Computed values

At the GGA-PBE level, Bi substituting for Si (BiSi) in zincblende Si0.5Ge0.5 (space group No. 216) (substitution level 1/27) shows a computed widest gap near the Fermi level of 0.344 eV and a computed gap between filled and empty levels of 0.000 eV. When Si0.5Ge0.5 (alloy, amorphous) is measured, the optical gap is 1.43 eV (film, hydrogenated a-Si,Ge:H, about 50 at.% Ge, magnetron sputtered, Tauc plot).
According to r²SCAN, the cadmium mercury zinc telluride Cd2HgZnTe4 (space group No. 156) has a computed widest gap near the Fermi level of 0.624 eV and a computed gap between filled and empty levels of 0.624 eV.
At the PBE0 level, C substituting for N (CN) (site 5 of 6) in gallium aluminum nitride Ga2AlN3 (space group No. 156) (with 16.7% carbon) (remark: doubtful) shows a computed widest gap near the Fermi level of 1.208 eV, a net spin moment of the cell of 0.120 μB and a largest spin moment on one atom of 0.064 μB. When Ga2AlN3 (alloy, P63mc) is measured, the band gap is 4.09 eV (film, photoluminescence peak).
According to HSE06@PBE, In4 S1 Se1 Te2 (space group No. 156) has a computed widest gap near the Fermi level of 0.474 eV and a computed gap between filled and empty levels of 0.474 eV.
At the HSE06@PBE level, a neutral W-on-Mo antisite defect (WMo) in ordered Mo0.5W0.5Se2 (space group No. 187) (supercell of 24 atoms) shows a computed widest gap near the Fermi level of 1.366 eV and a computed gap between filled and empty levels of 1.366 eV. Measurements on Mo0.5W0.5Se2 (monolayer, P63/mmc) find an optical gap of 1.65 eV (monolayer, 12 K, photoluminescence).
According to PBE+D3(BJ), Sb substituting for W (SbW) in Mo1 Se2 Te2 W1 (space group No. 156) (substitution level 1/4) has a computed widest gap near the Fermi level of 0.228 eV and a computed gap between filled and empty levels of 0.000 eV.
According to HSE06@PBE, a neutral S vacancy (VS) (site 2 of 2) in 4H-ZnS (space group No. 186) (biaxial ε∥ = +1.6% on (0001), 32 atoms/cell) has a computed widest gap near the Fermi level of 2.220 eV and a computed gap between filled and empty levels of 2.220 eV. In experiments on undoped ZnS (4H, P63mc), the band gap is 3.85 eV.
At the HSE06@PBE level, a neutral Te vacancy (site 3 of 5) in As2Sb2SeTe5 (space group Cm) (30-atom cell) shows a computed widest gap near the Fermi level of 0.475 eV and a computed gap between filled and empty levels of 0.475 eV.
According to PBE+D3(BJ), Ga substituting for Si (GaSi) in ordered Sn0.5Si0.5O2 (space group No. 65) (with 12.5% gallium) has a computed widest gap near the Fermi level of 1.715 eV and a computed gap between filled and empty levels of 0.000 eV.
At the HSE06@PBE level, a neutral Si vacancy (VSi) in low quartz (SiO2) (supercell of 27 atoms) shows a computed widest gap near the Fermi level of 4.009 eV, a computed gap between filled and empty levels of 0.944 eV, a net spin moment of the cell of 4 μB and a largest spin moment on one atom of 0.583 μB. Experiment gives undoped SiO2 (quartz, P3121) a band gap of 9.0 eV (approximate).
According to HSE, K2SbNbO6 (space group Pmm2) has a computed widest gap near the Fermi level of 2.348 eV and a computed gap between filled and empty levels of 2.348 eV.
According to HSEsol, ordered Hf0.5Zr0.5O2 (space group No. 11) has a computed widest gap near the Fermi level of 5.883 eV and a computed gap between filled and empty levels of 5.883 eV.
At the GGA-PBE level, Cu substituting for Ag (CuAg) in delafossite AgAlO2 (space group No. 166) (substitution level 1/7) shows a computed widest gap near the Fermi level of 1.412 eV and a computed gap between filled and empty levels of 1.412 eV. In the lab, undoped AgAlO2 (3-layer polytype, R-3m) shows a band gap of 3.2 eV (powder, diffuse reflectance).
According to HSE03, Nb substituting for Se in MgSeO4 (space group Cmcm) (1 in 6) has a computed widest gap near the Fermi level of 3.734 eV, a computed gap between filled and empty levels of 0.436 eV, a net spin moment of the cell of 1 μB and a largest spin moment on one atom of 0.361 μB.
At the PBE+D3(BJ) level, a neutral O vacancy (VO) (site 4 of 4) in ordered Mg0.25Zn0.75O (space group No. 6) (supercell of 32 atoms) shows a computed widest gap near the Fermi level of 2.139 eV and a computed gap between filled and empty levels of 2.139 eV. When Mg0.25Zn0.75O (alloy, wurtzite, P63mc) is measured, the band gap is 3.8 eV (film, 300 K, optical absorption).
At the SCAN level, a neutral Te vacancy (VTe) (next to 2 Hg and 2 Zn) in Hg1 Se2 Te2 Zn3 (space group No. 25) (supercell of 32 atoms) shows a computed widest gap near the Fermi level of 1.246 eV and a computed gap between filled and empty levels of 1.246 eV.